Relaxed structures from a DFT study of Pd on Mo's site in MoTe2 (P63/mmc)

They can include metastable forms and reference structures, such as a clean host or a free molecule. Learned potentials proposed many of the starting structures, and made any amorphous part.

A periodic cell (Mo17PdTe36, charge -2), relaxed in r2SCAN+rVV10:
54
Lattice="10.6266 0 0 5.3133 9.2029 0 0 0 14.1809" pbc="T T T"
Te 1.996 0.935 1.637
Te 5.329 0.946 1.681
Te 8.661 0.984 1.684
Te 8.929 7.044 1.735
Te 12.351 7.066 1.711
Te 3.51 4.108 1.79
Te 7.071 4.138 1.756
Te 5.325 7.181 1.778
Te 10.611 3.826 2.109
Pd 10.653 1.311 3.3
Mo 3.687 2.047 3.528
Mo 6.931 2.116 3.533
Mo 7.232 8.177 3.492
Mo 14.035 8.159 3.509
Mo 5.304 5.119 3.556
Mo 8.759 5.15 3.648
Mo 12.414 5.2 3.636
Mo 10.654 8.112 3.563
Te 1.804 1.081 5.221
Te 8.861 1.138 5.19
Te 3.55 4.085 5.349
Te 5.326 7.236 5.265
Te 5.33 0.967 5.394
Te 7.017 4.11 5.397
Te 8.856 7.194 5.399
Te 12.41 7.197 5.427
Te 10.592 4.25 5.53
Te 3.538 2.044 8.837
Te 7.084 2.045 8.842
Te 10.625 2.039 8.836
Te 5.308 5.125 8.829
Te 8.847 5.109 8.823
Te 12.397 5.107 8.824
Te 7.08 8.183 8.843
Te 10.625 8.175 8.838
Te 14.171 8.187 8.836
Mo 1.774 1.029 10.641
Mo 5.314 1.023 10.63
Mo 8.859 1.025 10.64
Mo 3.545 4.097 10.631
Mo 7.08 4.101 10.634
Mo 10.624 4.093 10.623
Mo 8.856 7.145 10.631
Mo 5.311 7.162 10.637
Mo 12.404 7.153 10.628
Te 7.078 2.05 12.425
Te 10.625 2.048 12.437
Te 3.549 2.052 12.427
Te 5.307 5.116 12.436
Te 8.857 5.101 12.431
Te 12.388 5.104 12.425
Te 7.088 8.172 12.429
Te 10.625 8.171 12.42
Te 14.162 8.178 12.434

A periodic cell (Mo17PdTe36, charge -2, atomic moments summing to 1.8 μB), relaxed in r2SCAN+rVV10:
54
Lattice="10.6266 0 0 5.3133 9.2029 0 0 0 14.1809" pbc="T T T"
Te 5.338 0.933 1.552
Te 1.977 0.94 1.677
Te 8.668 0.979 1.696
Te 8.938 7.103 1.719
Te 12.355 7.117 1.687
Te 7.117 4.11 1.805
Te 5.311 7.143 1.762
Te 3.448 4.068 1.854
Te 10.609 3.89 2.062
Pd 10.637 1.326 3.332
Mo 3.796 1.901 3.517
Mo 6.836 1.996 3.516
Mo 7.2 8.144 3.496
Mo 14.061 8.145 3.51
Mo 5.304 5.1 3.551
Mo 8.839 5.243 3.643
Mo 12.34 5.297 3.634
Mo 10.67 8.217 3.559
Te 1.821 1.063 5.21
Te 8.824 1.112 5.194
Te 3.49 4.038 5.286
Te 7.066 4.077 5.336
Te 5.321 7.193 5.275
Te 8.869 7.249 5.407
Te 12.414 7.25 5.44
Te 5.344 0.967 5.506
Te 10.597 4.28 5.529
Te 3.537 2.046 8.839
Te 7.087 2.048 8.846
Te 10.625 2.04 8.839
Te 5.307 5.116 8.833
Te 8.847 5.111 8.822
Te 12.398 5.109 8.823
Te 7.077 8.181 8.84
Te 14.174 8.185 8.837
Te 10.624 8.176 8.85
Mo 1.776 1.024 10.641
Mo 5.313 1.029 10.635
Mo 8.859 1.022 10.641
Mo 3.541 4.094 10.636
Mo 7.084 4.102 10.638
Mo 10.625 4.099 10.623
Mo 8.849 7.146 10.633
Mo 5.313 7.159 10.639
Mo 12.409 7.151 10.631
Te 7.083 2.05 12.428
Te 10.626 2.049 12.434
Te 3.544 2.05 12.431
Te 5.306 5.111 12.438
Te 8.86 5.104 12.438
Te 12.387 5.104 12.433
Te 7.085 8.173 12.434
Te 10.625 8.169 12.414
Te 14.166 8.176 12.435

A periodic cell (Mo17PdTe36), relaxed in r2SCAN+rVV10:
54
Lattice="10.6266 0 0 5.3133 9.2029 0 0 0 14.1809" pbc="T T T"
Te 5.349 0.98 1.601
Te 12.373 7.215 1.642
Te 7.08 4.097 1.744
Te 5.322 7.11 1.729
Te 8.911 7.21 1.651
Te 3.475 4.053 1.815
Te 10.589 4.213 1.787
Te 1.81 0.968 1.868
Te 8.901 1.035 1.933
Mo 3.744 1.914 3.539
Mo 6.895 2.028 3.539
Pd 10.738 2.211 3.539
Mo 5.313 5.094 3.538
Mo 8.758 5.269 3.539
Mo 12.353 5.301 3.54
Mo 7.139 7.985 3.538
Mo 14.121 8.008 3.538
Mo 10.654 8.228 3.54
Te 1.813 0.964 5.218
Te 8.898 1.034 5.153
Te 3.478 4.055 5.264
Te 7.081 4.099 5.329
Te 10.592 4.217 5.291
Te 5.319 7.106 5.347
Te 8.911 7.209 5.427
Te 12.376 7.219 5.438
Te 5.348 0.98 5.479
Te 3.537 2.039 8.84
Te 7.086 2.043 8.844
Te 10.626 2.045 8.839
Te 5.306 5.101 8.836
Te 8.847 5.108 8.843
Te 12.395 5.108 8.839
Te 7.075 8.175 8.842
Te 10.623 8.181 8.849
Te 14.173 8.18 8.84
Mo 1.77 1.023 10.634
Mo 5.317 1.03 10.637
Mo 8.865 1.028 10.634
Mo 3.543 4.089 10.634
Mo 7.081 4.092 10.636
Mo 10.627 4.092 10.634
Mo 5.314 7.15 10.634
Mo 8.853 7.159 10.634
Mo 12.406 7.159 10.632
Te 3.535 2.04 12.431
Te 7.089 2.043 12.43
Te 10.626 2.044 12.43
Te 5.304 5.104 12.433
Te 8.848 5.108 12.426
Te 12.395 5.109 12.428
Te 7.075 8.175 12.426
Te 10.627 8.175 12.419
Te 14.171 8.178 12.425

A periodic cell (Mo17PdTe36, atomic moments summing to 1.8 μB), relaxed in r2SCAN+rVV10 with forces of up to 0.11 eV/Å left:
54
Lattice="10.6266 0 0 5.3133 9.2029 0 0 0 14.1809" pbc="T T T"
Te 5.315 0.978 1.619
Te 12.362 7.192 1.642
Te 5.324 7.151 1.736
Te 8.904 7.201 1.656
Te 1.808 0.99 1.841
Te 3.526 4.083 1.797
Te 7.104 4.09 1.765
Te 10.614 4.15 1.825
Te 8.828 1.008 1.888
Mo 3.709 1.965 3.54
Mo 6.89 2.017 3.541
Pd 10.676 2.091 3.542
Mo 5.339 5.134 3.541
Mo 8.812 5.294 3.542
Mo 12.405 5.292 3.541
Mo 7.166 8.041 3.541
Mo 14.102 8.018 3.54
Mo 10.64 8.209 3.541
Te 1.809 0.99 5.243
Te 8.828 1.007 5.194
Te 3.525 4.082 5.285
Te 7.104 4.087 5.318
Te 10.614 4.15 5.256
Te 5.323 7.15 5.346
Te 8.903 7.202 5.428
Te 12.365 7.193 5.439
Te 5.314 0.978 5.462
Te 3.536 2.046 8.839
Te 7.085 2.046 8.84
Te 10.624 2.044 8.834
Te 5.311 5.109 8.835
Te 8.853 5.109 8.84
Te 12.396 5.108 8.837
Te 7.079 8.181 8.841
Te 14.17 8.181 8.838
Te 10.626 8.183 8.851
Mo 1.769 1.028 10.633
Mo 5.315 1.033 10.635
Mo 8.862 1.027 10.633
Mo 3.545 4.093 10.633
Mo 7.084 4.094 10.634
Mo 10.629 4.089 10.632
Mo 5.315 7.156 10.632
Mo 8.854 7.158 10.633
Mo 12.405 7.157 10.632
Te 3.537 2.046 12.429
Te 7.088 2.045 12.428
Te 10.624 2.044 12.431
Te 5.311 5.11 12.432
Te 8.854 5.109 12.426
Te 12.396 5.108 12.427
Te 7.08 8.18 12.425
Te 10.628 8.178 12.415
Te 14.17 8.18 12.426

A periodic cell (Mo17PdTe36, charge +2), relaxed in r2SCAN+rVV10:
54
Lattice="10.6266 0 0 5.3133 9.2029 0 0 0 14.1809" pbc="T T T"
Te 8.902 7.188 1.606
Te 5.324 1 1.692
Te 7.069 4.098 1.708
Te 5.313 7.142 1.706
Te 12.377 7.178 1.693
Te 1.821 0.904 1.813
Te 3.521 4.082 1.785
Te 10.545 4.2 1.812
Te 8.935 1.066 1.909
Mo 3.607 1.977 3.542
Mo 6.969 2.104 3.542
Pd 10.854 2.182 3.542
Mo 5.359 5.14 3.542
Mo 12.367 5.205 3.543
Mo 8.682 5.313 3.542
Mo 7.167 7.933 3.541
Mo 14.164 8.044 3.541
Mo 10.615 8.177 3.542
Te 8.934 1.066 5.176
Te 1.821 0.903 5.271
Te 3.522 4.082 5.301
Te 10.545 4.2 5.274
Te 5.322 1 5.392
Te 7.071 4.097 5.376
Te 5.313 7.139 5.378
Te 12.378 7.179 5.393
Te 8.901 7.188 5.479
Te 3.534 2.041 8.835
Te 7.083 2.043 8.839
Te 10.624 2.042 8.834
Te 5.303 5.105 8.84
Te 8.847 5.107 8.843
Te 12.392 5.108 8.835
Te 7.076 8.179 8.845
Te 14.165 8.181 8.837
Te 10.627 8.182 8.852
Mo 1.768 1.027 10.634
Mo 5.313 1.033 10.632
Mo 8.86 1.027 10.632
Mo 3.536 4.088 10.631
Mo 7.079 4.09 10.633
Mo 10.627 4.087 10.629
Mo 5.308 7.156 10.63
Mo 8.852 7.158 10.632
Mo 12.405 7.155 10.633
Te 3.535 2.043 12.429
Te 7.084 2.042 12.426
Te 10.623 2.044 12.429
Te 5.302 5.107 12.423
Te 8.85 5.107 12.418
Te 12.39 5.107 12.427
Te 7.075 8.176 12.419
Te 10.628 8.18 12.413
Te 14.166 8.18 12.425

A periodic cell (Mo17PdTe36, charge -4), relaxed in r2SCAN+rVV10:
54
Lattice="10.6266 0 0 5.3133 9.2029 0 0 0 14.1809" pbc="T T T"
Te 5.338 0.961 1.547
Te 1.978 0.957 1.664
Te 8.666 0.995 1.692
Te 8.935 7.119 1.706
Te 12.348 7.141 1.657
Te 5.317 7.157 1.749
Te 3.457 4.088 1.832
Te 7.126 4.137 1.791
Te 10.63 3.918 2.064
Pd 10.637 1.258 3.344
Mo 3.788 1.932 3.511
Mo 6.837 2.03 3.509
Mo 5.305 5.123 3.538
Mo 7.205 8.146 3.485
Mo 14.04 8.12 3.497
Mo 10.662 8.229 3.54
Mo 8.869 5.264 3.62
Mo 12.34 5.329 3.6
Te 1.83 1.075 5.2
Te 8.811 1.112 5.181
Te 3.486 4.064 5.264
Te 7.081 4.108 5.311
Te 5.324 7.202 5.27
Te 8.866 7.253 5.389
Te 12.399 7.255 5.431
Te 5.347 0.988 5.489
Te 10.605 4.254 5.486
Te 3.538 2.065 8.813
Te 7.092 2.068 8.826
Te 10.628 2.061 8.845
Te 5.309 5.131 8.817
Te 8.849 5.136 8.79
Te 12.403 5.122 8.797
Te 7.071 8.191 8.81
Te 10.625 8.191 8.847
Te 14.177 8.192 8.804
Mo 1.798 1.019 10.626
Mo 8.845 1.007 10.623
Mo 5.309 1.06 10.619
Mo 3.54 4.104 10.624
Mo 7.095 4.125 10.623
Mo 10.628 4.151 10.611
Mo 5.311 7.181 10.625
Mo 8.828 7.154 10.618
Mo 12.428 7.154 10.615
Te 3.548 2.065 12.426
Te 7.087 2.066 12.417
Te 10.625 2.066 12.399
Te 5.311 5.13 12.426
Te 8.856 5.126 12.439
Te 12.392 5.12 12.432
Te 7.086 8.184 12.433
Te 10.626 8.185 12.39
Te 14.167 8.19 12.433

A periodic cell (Mo17PdTe36, charge -3, atomic moments summing to 0.9 μB), relaxed in r2SCAN+rVV10:
54
Lattice="10.6266 0 0 5.3133 9.2029 0 0 0 14.1809" pbc="T T T"
Te 1.986 0.92 1.648
Te 5.349 0.944 1.588
Te 8.682 0.983 1.708
Te 8.948 7.07 1.734
Te 12.353 7.123 1.662
Te 7.092 4.12 1.78
Te 5.316 7.149 1.767
Te 3.447 4.071 1.852
Te 10.635 3.879 2.087
Pd 10.655 1.277 3.337
Mo 3.762 1.907 3.518
Mo 6.876 2.049 3.527
Mo 7.215 8.133 3.492
Mo 14.037 8.123 3.509
Mo 5.307 5.104 3.551
Mo 8.806 5.176 3.645
Mo 12.324 5.324 3.615
Mo 10.693 8.195 3.556
Te 1.825 1.044 5.224
Te 8.842 1.11 5.192
Te 3.471 4.04 5.263
Te 5.323 7.199 5.272
Te 7.032 4.094 5.367
Te 8.876 7.218 5.391
Te 5.349 0.969 5.475
Te 10.599 4.246 5.519
Te 12.409 7.24 5.455
Te 3.538 2.041 8.835
Te 7.087 2.042 8.841
Te 10.629 2.037 8.838
Te 5.306 5.113 8.828
Te 8.846 5.107 8.809
Te 12.397 5.103 8.816
Te 7.077 8.173 8.835
Te 10.621 8.17 8.846
Te 14.176 8.181 8.83
Mo 1.78 1.013 10.639
Mo 5.314 1.026 10.632
Mo 8.858 1.017 10.637
Mo 3.541 4.09 10.635
Mo 7.083 4.097 10.634
Mo 10.623 4.101 10.62
Mo 8.844 7.136 10.631
Mo 12.411 7.144 10.626
Mo 5.313 7.154 10.637
Te 3.547 2.045 12.431
Te 7.084 2.045 12.427
Te 10.628 2.046 12.428
Te 5.306 5.108 12.439
Te 8.857 5.098 12.438
Te 12.387 5.101 12.435
Te 7.087 8.165 12.436
Te 10.625 8.165 12.413
Te 14.166 8.174 12.433

A periodic cell (Mo17PdTe36, charge -1, atomic moments summing to 0.9 μB), relaxed in r2SCAN+rVV10:
54
Lattice="10.6266 0 0 5.3133 9.2029 0 0 0 14.1809" pbc="T T T"
Te 5.322 0.979 1.562
Te 12.366 7.218 1.648
Te 5.326 7.113 1.734
Te 8.894 7.234 1.651
Te 3.496 4.064 1.814
Te 7.129 4.071 1.8
Te 10.616 4.167 1.816
Te 1.804 1.003 1.868
Te 8.835 1.006 1.9
Mo 3.776 1.918 3.541
Mo 6.838 1.95 3.541
Pd 10.661 2.127 3.542
Mo 5.323 5.108 3.542
Mo 8.86 5.339 3.542
Mo 12.377 5.314 3.542
Mo 7.135 8.03 3.541
Mo 14.122 8.005 3.542
Mo 10.634 8.255 3.542
Te 1.803 1.002 5.217
Te 8.833 1.006 5.185
Te 3.496 4.064 5.269
Te 7.131 4.071 5.28
Te 10.616 4.167 5.268
Te 5.326 7.111 5.35
Te 8.894 7.236 5.432
Te 12.366 7.22 5.437
Te 5.32 0.979 5.521
Te 3.535 2.045 8.837
Te 7.09 2.046 8.84
Te 10.625 2.046 8.832
Te 5.311 5.104 8.829
Te 8.853 5.11 8.836
Te 12.398 5.109 8.835
Te 7.076 8.179 8.837
Te 14.174 8.181 8.835
Te 10.624 8.181 8.852
Mo 1.768 1.025 10.632
Mo 5.315 1.033 10.634
Mo 8.865 1.026 10.632
Mo 3.545 4.092 10.632
Mo 7.084 4.094 10.633
Mo 10.628 4.092 10.632
Mo 5.315 7.15 10.632
Mo 8.85 7.157 10.632
Mo 12.407 7.157 10.63
Te 3.535 2.045 12.428
Te 7.091 2.045 12.428
Te 10.625 2.045 12.433
Te 5.31 5.106 12.436
Te 8.853 5.11 12.428
Te 12.397 5.109 12.428
Te 7.077 8.179 12.426
Te 10.627 8.177 12.413
Te 14.173 8.179 12.426

A periodic cell (Mo17PdTe36, charge -1, atomic moments summing to 2.7 μB), relaxed in r2SCAN+rVV10:
54
Lattice="10.6266 0 0 5.3133 9.2029 0 0 0 14.1809" pbc="T T T"
Te 5.302 0.966 1.611
Te 8.921 7.196 1.59
Te 12.34 7.176 1.615
Te 3.529 4.085 1.787
Te 7.124 4.084 1.802
Te 10.613 4.151 1.847
Te 5.325 7.2 1.803
Te 1.815 0.985 1.855
Te 8.822 1.006 1.881
Mo 3.721 1.973 3.541
Mo 6.865 1.954 3.541
Pd 10.671 2.08 3.542
Mo 5.317 5.118 3.541
Mo 12.421 5.301 3.543
Mo 8.836 5.366 3.542
Mo 7.293 8.033 3.541
Mo 13.98 8.036 3.542
Mo 10.617 8.179 3.542
Te 1.814 0.984 5.229
Te 8.822 1.006 5.202
Te 10.613 4.151 5.235
Te 3.529 4.085 5.297
Te 7.126 4.083 5.279
Te 5.325 7.198 5.281
Te 5.302 0.967 5.472
Te 8.92 7.197 5.492
Te 12.34 7.177 5.47
Te 3.537 2.047 8.837
Te 7.086 2.048 8.838
Te 10.625 2.044 8.833
Te 5.311 5.11 8.829
Te 8.851 5.107 8.838
Te 12.397 5.107 8.835
Te 7.077 8.18 8.837
Te 14.171 8.182 8.835
Te 10.627 8.183 8.855
Mo 1.771 1.027 10.632
Mo 5.315 1.036 10.635
Mo 8.86 1.026 10.632
Mo 3.546 4.094 10.633
Mo 7.081 4.095 10.634
Mo 10.628 4.091 10.632
Mo 5.314 7.155 10.631
Mo 8.851 7.157 10.632
Mo 12.409 7.155 10.631
Te 3.537 2.047 12.43
Te 7.088 2.046 12.431
Te 10.625 2.044 12.431
Te 5.31 5.112 12.437
Te 8.852 5.108 12.427
Te 12.396 5.108 12.428
Te 7.078 8.18 12.426
Te 10.629 8.178 12.411
Te 14.172 8.18 12.427

A periodic cell (Mo17PdTe36, charge +1, atomic moments summing to 0.9 μB), relaxed in r2SCAN+rVV10 with forces of up to 0.12 eV/Å left:
54
Lattice="10.6266 0 0 5.3133 9.2029 0 0 0 14.1809" pbc="T T T"
Te 8.906 7.194 1.6
Te 5.32 0.993 1.672
Te 7.08 4.098 1.74
Te 5.318 7.142 1.732
Te 12.368 7.181 1.687
Te 1.82 0.92 1.819
Te 3.517 4.079 1.783
Te 10.557 4.196 1.804
Te 8.931 1.065 1.917
Mo 3.635 1.978 3.542
Mo 6.943 2.056 3.542
Pd 10.831 2.179 3.544
Mo 5.333 5.123 3.542
Mo 12.374 5.216 3.543
Mo 8.715 5.322 3.542
Mo 7.183 7.952 3.542
Mo 14.127 8.049 3.541
Mo 10.608 8.183 3.542
Te 8.931 1.064 5.168
Te 1.821 0.919 5.268
Te 3.517 4.078 5.301
Te 7.081 4.097 5.343
Te 10.558 4.196 5.28
Te 5.318 0.991 5.411
Te 5.318 7.14 5.351
Te 12.371 7.182 5.399
Te 8.906 7.194 5.484
Te 3.535 2.041 8.836
Te 7.085 2.042 8.838
Te 10.624 2.043 8.834
Te 5.303 5.105 8.838
Te 8.848 5.108 8.843
Te 12.393 5.108 8.835
Te 7.075 8.178 8.843
Te 14.167 8.182 8.836
Te 10.626 8.182 8.852
Mo 1.768 1.026 10.633
Mo 5.314 1.032 10.633
Mo 8.861 1.027 10.632
Mo 3.537 4.088 10.632
Mo 7.079 4.09 10.633
Mo 10.627 4.089 10.631
Mo 5.309 7.155 10.63
Mo 8.852 7.159 10.632
Mo 12.404 7.156 10.632
Te 3.535 2.042 12.428
Te 7.086 2.042 12.427
Te 10.625 2.044 12.429
Te 5.303 5.107 12.425
Te 8.849 5.107 12.42
Te 12.392 5.108 12.427
Te 7.075 8.177 12.421
Te 10.627 8.178 12.413
Te 14.167 8.181 12.425

A periodic cell (Mo17PdTe36, charge +1, atomic moments summing to 0.9 μB), relaxed in r2SCAN+rVV10:
54
Lattice="10.6266 0 0 5.3133 9.2029 0 0 0 14.1809" pbc="T T T"
Te 12.363 7.18 1.624
Te 5.316 0.972 1.654
Te 7.062 4.099 1.749
Te 5.313 7.152 1.74
Te 8.908 7.179 1.66
Te 1.816 0.953 1.806
Te 3.503 4.059 1.786
Te 8.84 1.006 1.893
Te 10.608 4.135 1.857
Mo 3.656 1.959 3.545
Pd 10.726 2.042 3.542
Mo 6.908 2.052 3.542
Mo 5.3 5.126 3.545
Mo 8.758 5.262 3.545
Mo 12.421 5.302 3.546
Mo 7.153 8.03 3.543
Mo 14.069 8.003 3.542
Mo 10.666 8.177 3.545
Te 8.839 1.006 5.193
Te 10.607 4.134 5.23
Te 1.813 0.951 5.284
Te 3.505 4.058 5.305
Te 7.064 4.097 5.338
Te 5.312 7.15 5.348
Te 5.319 0.973 5.434
Te 8.907 7.178 5.429
Te 12.367 7.184 5.466
Te 3.541 2.034 8.846
Te 7.089 2.035 8.847
Te 10.627 2.033 8.842
Te 5.311 5.098 8.845
Te 8.854 5.096 8.846
Te 12.396 5.097 8.845
Te 7.083 8.168 8.849
Te 14.174 8.172 8.847
Te 10.628 8.172 8.86
Mo 1.773 1.015 10.64
Mo 5.319 1.023 10.64
Mo 8.865 1.017 10.641
Mo 3.545 4.081 10.639
Mo 7.086 4.082 10.641
Mo 10.629 4.077 10.639
Mo 5.316 7.146 10.639
Mo 8.857 7.144 10.639
Mo 12.41 7.146 10.639
Te 3.541 2.034 12.434
Te 7.09 2.034 12.436
Te 10.628 2.033 12.438
Te 5.309 5.098 12.434
Te 8.855 5.096 12.433
Te 12.396 5.097 12.433
Te 7.083 8.166 12.431
Te 10.63 8.169 12.417
Te 14.173 8.17 12.432

A periodic cell (Mo17PdTe36, charge -1, atomic moments summing to 0.9 μB), relaxed in r2SCAN+rVV10 with forces of up to 0.12 eV/Å left:
54
Lattice="10.6266 0 0 5.3133 9.2029 0 0 0 14.1809" pbc="T T T"
Te 1.986 0.935 1.649
Te 5.33 0.936 1.632
Te 8.674 0.987 1.688
Te 8.929 7.061 1.726
Te 12.353 7.093 1.708
Te 3.494 4.089 1.798
Te 7.093 4.114 1.78
Te 5.318 7.161 1.772
Te 10.611 3.867 2.085
Pd 10.65 1.358 3.31
Mo 3.73 1.998 3.522
Mo 6.901 2.057 3.524
Mo 7.214 8.169 3.49
Mo 14.056 8.167 3.507
Mo 5.307 5.093 3.553
Mo 12.406 5.223 3.627
Mo 10.644 8.152 3.562
Mo 8.77 5.188 3.663
Te 1.818 1.072 5.218
Te 8.849 1.119 5.2
Te 3.533 4.062 5.337
Te 5.323 7.216 5.263
Te 5.331 0.961 5.439
Te 7.03 4.086 5.384
Te 8.853 7.227 5.407
Te 12.407 7.21 5.425
Te 10.585 4.296 5.534
Te 3.538 2.042 8.84
Te 7.085 2.043 8.843
Te 10.625 2.039 8.838
Te 5.308 5.121 8.833
Te 8.846 5.11 8.829
Te 12.397 5.107 8.829
Te 7.078 8.183 8.843
Te 10.625 8.174 8.842
Te 14.17 8.185 8.838
Mo 1.772 1.025 10.641
Mo 5.315 1.022 10.631
Mo 8.86 1.025 10.64
Mo 3.545 4.096 10.632
Mo 7.08 4.098 10.633
Mo 10.625 4.092 10.623
Mo 5.312 7.161 10.637
Mo 8.854 7.15 10.631
Mo 12.404 7.153 10.63
Te 3.547 2.049 12.424
Te 7.079 2.048 12.424
Te 10.625 2.047 12.435
Te 5.308 5.113 12.432
Te 8.857 5.103 12.427
Te 12.389 5.103 12.426
Te 7.086 8.172 12.43
Te 10.625 8.17 12.419
Te 14.163 8.176 12.432

A periodic cell (Mo17PdTe36, charge -2, atomic moments summing to 1.6 μB), relaxed in r2SCAN+rVV10 with forces of up to 0.13 eV/Å left:
54
Lattice="10.6266 0 0 5.3133 9.2029 0 0 0 14.1809" pbc="T T T"
Te 5.343 0.983 1.587
Te 12.376 7.216 1.609
Te 1.886 1.006 1.733
Te 7.06 4.141 1.732
Te 8.909 7.193 1.695
Te 8.755 1.055 1.812
Te 3.47 4.078 1.83
Te 5.315 7.195 1.757
Te 10.624 4.075 1.878
Pd 10.664 1.561 3.521
Mo 3.738 1.913 3.528
Mo 6.858 2.083 3.528
Mo 5.317 5.144 3.529
Mo 8.787 5.231 3.531
Mo 12.352 5.384 3.531
Mo 14.045 8.108 3.529
Mo 7.173 8.161 3.528
Mo 10.705 8.226 3.529
Te 8.76 1.06 5.242
Te 3.471 4.079 5.229
Te 10.625 4.087 5.195
Te 1.88 1.008 5.319
Te 7.06 4.14 5.326
Te 5.315 7.195 5.301
Te 8.908 7.196 5.363
Te 5.341 0.984 5.47
Te 12.379 7.221 5.45
Te 10.623 2.05 8.817
Te 3.535 2.052 8.819
Te 7.082 2.055 8.825
Te 5.302 5.118 8.812
Te 8.85 5.113 8.809
Te 12.386 5.112 8.809
Te 7.077 8.178 8.818
Te 10.618 8.184 8.833
Te 14.168 8.19 8.817
Mo 1.772 1.025 10.616
Mo 5.311 1.038 10.619
Mo 8.856 1.033 10.617
Mo 3.535 4.1 10.615
Mo 7.079 4.104 10.616
Mo 10.621 4.103 10.616
Mo 5.31 7.162 10.617
Mo 8.846 7.154 10.617
Mo 12.402 7.158 10.613
Te 3.536 2.053 12.414
Te 7.085 2.054 12.413
Te 10.624 2.05 12.415
Te 5.301 5.117 12.419
Te 8.85 5.112 12.422
Te 12.388 5.113 12.419
Te 7.078 8.18 12.415
Te 10.621 8.179 12.402
Te 14.166 8.188 12.412

A periodic cell (Mo17PdTe36, charge -1, atomic moments summing to 0.9 μB), relaxed in r2SCAN+rVV10:
54
Lattice="10.6266 0 0 5.3133 9.2029 0 0 0 14.1809" pbc="T T T"
Te 5.339 0.932 1.598
Te 1.996 0.926 1.655
Te 8.675 0.98 1.699
Te 8.937 7.06 1.73
Te 12.351 7.1 1.697
Te 3.472 4.073 1.816
Te 7.096 4.107 1.783
Te 5.316 7.15 1.765
Te 10.609 3.861 2.08
Pd 10.66 1.361 3.306
Mo 3.766 1.955 3.52
Mo 6.87 2.037 3.518
Mo 5.306 5.088 3.549
Mo 7.208 8.154 3.488
Mo 14.056 8.151 3.506
Mo 12.376 5.248 3.63
Mo 10.658 8.181 3.561
Mo 8.78 5.186 3.664
Te 1.832 1.061 5.213
Te 8.845 1.116 5.185
Te 3.517 4.045 5.319
Te 5.32 7.203 5.263
Te 7.029 4.079 5.376
Te 8.86 7.23 5.399
Te 12.409 7.221 5.434
Te 5.344 0.958 5.468
Te 10.586 4.288 5.526
Te 3.537 2.037 8.838
Te 7.088 2.039 8.842
Te 10.626 2.032 8.837
Te 5.308 5.114 8.831
Te 8.846 5.104 8.825
Te 12.398 5.102 8.826
Te 7.078 8.175 8.84
Te 10.625 8.169 8.845
Te 14.172 8.18 8.837
Mo 1.774 1.017 10.639
Mo 5.315 1.02 10.63
Mo 8.861 1.018 10.639
Mo 3.543 4.09 10.63
Mo 7.082 4.093 10.631
Mo 10.625 4.088 10.621
Mo 8.852 7.143 10.629
Mo 12.406 7.146 10.629
Mo 5.313 7.155 10.636
Te 3.546 2.044 12.422
Te 7.081 2.044 12.422
Te 10.627 2.042 12.432
Te 5.307 5.106 12.431
Te 8.857 5.097 12.426
Te 12.389 5.098 12.425
Te 7.086 8.165 12.43
Te 10.625 8.164 12.414
Te 14.164 8.17 12.431
